According to GGA-PBE, TiNbC2 (P4/mmm) (superlattice with a 1 + 1 repeat) has a volume of 11 A^3/atom.

According to PET-OMAD-S (machine-learned potential), beta-SrCN2 (R-3m) (+0.8% biaxial strain in the (0001) plane) has a volume of 17 A^3/atom. When unstrained SrCN2 (R-3m) is measured, the volume is 17.12 Å³/atom (293 K, diffraction).

According to revTPSS, rock-salt magnesium selenide (Fm-3m) has a volume of 21 A^3/atom.

According to GGA-PBE, kotulskite (palladium monotelluride) (P63/mmc) (pressurized to 3 GPa) has a volume of 21 A^3/atom. In the lab, PdTe (P63/mmc) at ambient pressure shows a volume of 21.17 Å³/atom (diffraction).

At the MACE-MPA-0 (machine-learned potential) level, CdTe (cadmium telluride) (uniaxially strained by +2.4% along [110]) shows a volume of 37 A^3/atom. In experiments on unstrained CdTe (F-43m), the volume is 34.01 Å³/atom (diffraction).

According to GGA-PBEsol, CrB-type CaSi (Cmcm) has a volume of 23 A^3/atom. Experimentally, it has a volume of 24.22 Å³/atom (diffraction).

At the MACE-MPA-0 (machine-learned potential) level, CsCl-type RuTi shows a volume of 15 A^3/atom. As measured, it has a volume of 14.42 Å³/atom (diffraction).

At the RPBE level, blue gold (AuIn2) (+2% (111) biaxial strain) shows a volume of 27 A^3/atom. As measured, unstrained AuIn2 (Fm-3m) has a volume of 22.91 Å³/atom (diffraction).